First-principles data

- BiNbSe4 [Pmn21]: PBE+D3(BJ) heat of formation -0.48 eV per atom
- TaNbC2 [P-6, no. 174]: PET-OMat-S (machine-learned potential) (remark: doubtful: the cell's symmetry or starting geometry may have kept it from a lower structure) heat of formation -0.16 eV per atom
- Li2MgMn3O8 [R-3m, no. 166]: PBE heat of formation -2.01 eV per atom
- Ni4GeSi [Pmn21]: LDA (remark: doubtful: it includes the strain energy of another functional's geometry) heat of formation -0.44 eV per atom
- LiAgNb2Te6 [C2/m, no. 12]: r2SCAN+SOC (remark: doubtful: it includes the strain energy of another functional's geometry) heat of formation -0.46 eV per atom
- TaMoC2 [P-6m2, no. 187]: PBEsol heat of formation -0.24 eV per atom
- HfTiBr5Cl3 [P1, no. 1]: PET-MAD-S 1.6+D3(BJ) (machine-learned potential) heat of formation -1.81 eV per atom
- LiAgSe [P21, no. 4]: PBE (remark: doubtful: it includes the strain energy of another functional's geometry) heat of formation -0.62 eV per atom
- C14 YOs2 [P63/mmc, no. 194]: PBEsol heat of formation -0.30 eV per atom; vs measured: formation enthalpy = -74.4 kJ/mol (powder, direct synthesis calorimetry at 1473 K)
- RuNiGe2 [P21, no. 4]: LDA (remark: doubtful: it includes the strain energy of another functional's geometry) heat of formation -0.32 eV per atom
- NaSbN2 [I-42d, no. 122]: PET-MAD-S 1.6 (machine-learned potential) heat of formation 0.06 eV per atom
- LaOBiS2, sheet: r²SCAN (remark: doubtful: it includes the strain energy of another functional's geometry) heat of formation -1.95 eV per atom